Simulation summary

According to PBEsol, ordered GaP₀.₅As₀.₅ (No. 156) (ε_biax = +1.5% in the (0001) plane) (remark: without LO-TO splitting) has a top optical phonon of 345 cm⁻¹.
According to SevenNet-0 (machine-learned potential), ordered PbHf₀.₅Zr₀.₅O₃ (No. 225) (remark: without LO-TO splitting) has a top optical phonon of 806 cm⁻¹.
At the PBE level, Hf₂Si₂PI (No. 99) (remark: without LO-TO splitting) shows a top optical phonon of 319 cm⁻¹.
At the PBE+D3 level, PbGeC₂ (No. 115) (+1% [110] uniaxial strain) (remark: without LO-TO splitting) shows a top optical phonon of 614 cm⁻¹.
At the PET-OMat-S (machine-learned potential) level, MgSnO3 (R3c) (-2% uniaxial strain along [0001]) (remark: without LO-TO splitting) shows a top optical phonon of 649 cm⁻¹.
At the MACE-MPA-0 (machine-learned potential) level, ZnIrAs2 (R3m) (remark: without LO-TO splitting) shows a top optical phonon of 232 cm⁻¹.
At the PBE level, BaTiTe₂H₂ (No. 25) (ε_biax = +2.25% in the (100) plane) (remark: without LO-TO splitting) shows a top optical phonon of 1261 cm⁻¹.
According to EAM (force field), Fe₃CoNi₃ (No. 8) (remark: without LO-TO splitting) has a top optical phonon of 290 cm⁻¹.
According to MACE-MPA-0 (machine-learned potential), tetragonal PtO (remark: doubtful: it relaxed to a cell whose proportions differ from the given one's by over 8%; without LO-TO splitting) has a top optical phonon of 504 cm⁻¹. Experimentally, it has a highest zone-centre phonon of 657 cm⁻¹ (B1g, highest of Raman-active modes only, Raman scattering).
At the SevenNet-0 (machine-learned potential) level, Y₂NiAlO₆ (No. 148) (remark: without LO-TO splitting) shows a top optical phonon of 592 cm⁻¹.
According to r²SCAN, Cu₂Al₃ (No. 164) (ε_biax = +0.8% in the (0001) plane) (remark: without LO-TO splitting) has a top optical phonon of 360 cm⁻¹.
According to MACE-MPA-0 (machine-learned potential), Ca₅CdO₆ (No. 8) (remark: without LO-TO splitting) has a top optical phonon of 454 cm⁻¹.
At the PET-OMAD-S+D3(BJ) (machine-learned potential) level, InSbSe₃ (No. 160) (constrained to the BiSbSe₃ lattice) (remark: without LO-TO splitting) shows a top optical phonon of 203 cm⁻¹.
At the optB88-vdW level, AgAuS (Cmcm) (remark: doubtful: it relaxed to a cell whose proportions differ from the given one's by over 8%; without LO-TO splitting) shows a top optical phonon of 258 cm⁻¹.
At the LDA level, HfGeO₄ (No. 65) (ε_biax = +1% in the (001) plane) (remark: without LO-TO splitting) shows a top optical phonon of 801 cm⁻¹.
At the MACE-MPA-0 (machine-learned potential) level, ordered InGa₀.₅Al₀.₅O₃ (No. 187) (+2% biaxial strain parallel to (0001), zero out-of-plane strain) (remark: without LO-TO splitting) shows a top optical phonon of 664 cm⁻¹.
According to GFN1-xTB (tight binding), ordered AlP₀.₆As₀.₄ (No. 160) (remark: without LO-TO splitting) has a top optical phonon of 431 cm⁻¹.
According to PBE, ferroelectric orthorhombic ZrO₂ (-0.8% [001] uniaxial strain) (remark: without LO-TO splitting) has a top optical phonon of 699 cm⁻¹. Experiment gives unstrained ZrO2 (monoclinic, P21/c) a highest zone-centre phonon of 757 cm⁻¹ (highest Raman-active mode, Raman spectroscopy).
According to PET-OMat-S (machine-learned potential), ThRu₂Ge₂ (No. 139) (remark: without LO-TO splitting) has a top optical phonon of 279 cm⁻¹.
At the MACE-MPA-0 (machine-learned potential) level, Ba₂TaZrO₆ (No. 123) (remark: without LO-TO splitting) shows a top optical phonon of 520 cm⁻¹.
At the PBE level, ordered CuIn₀.₅Ga₀.₅O₂ (No. 164) (ε_biax = -2.4% in the (0001) plane) (remark: without LO-TO splitting) shows a top optical phonon of 699 cm⁻¹.
At the PBEsol level, marcasite-type OsP2 (Pnnm) (-2% uniaxial strain along [100]) (remark: without LO-TO splitting) shows a top optical phonon of 542 cm⁻¹.
According to PBE, BaCa₂PbO (No. 123) (ε_biax = +1% in the (100) plane) (remark: without LO-TO splitting) has a top optical phonon of 268 cm⁻¹.
At the Stillinger-Weber (force field) level, CdZn₅S₅Se (No. 156) (remark: without LO-TO splitting) shows a top optical phonon of 461 cm⁻¹.
According to MACE-MPA-0+D3(BJ) (machine-learned potential), GeSSe (No. 156) (remark: without LO-TO splitting) has a top optical phonon of 323 cm⁻¹.
According to PBE, InBPSb (Pmm2) (remark: without LO-TO splitting) has a top optical phonon of 737 cm⁻¹.
According to PBE, ZrSiO4 (F-43m) (remark: without LO-TO splitting) has a top optical phonon of 1034 cm⁻¹. As measured, ZrSiO4 (zircon, tetragonal, I41/amd) has a highest zone-centre phonon of 1008 cm⁻¹ (Raman spectroscopy).
According to r²SCAN, Ge₃In₂O₆ (No. 139) (remark: without LO-TO splitting) has a top optical phonon of 779 cm⁻¹.
According to MACE-MPA-0 (machine-learned potential), CoNi₂B₃ (No. 63) (remark: without LO-TO splitting) has a top optical phonon of 726 cm⁻¹.
At the Stillinger-Weber (force field) level, Hg3S2Se (P3m1) (at 4 GPa) (remark: without LO-TO splitting) shows a top optical phonon of 362 cm⁻¹.
At the MACE-MPA-0 (machine-learned potential) level, Cs₃BrI₂ (No. 123) (+1.5% biaxial strain parallel to (001), zero out-of-plane strain) (remark: without LO-TO splitting) shows a top optical phonon of 114 cm⁻¹.
According to PBE, β-Si₃N₄ (remark: without LO-TO splitting) has a top optical phonon of 1029 cm⁻¹. Measurements on it find a highest zone-centre phonon of 1045 cm⁻¹ (beta, ceramic, 300 K, micro-Raman).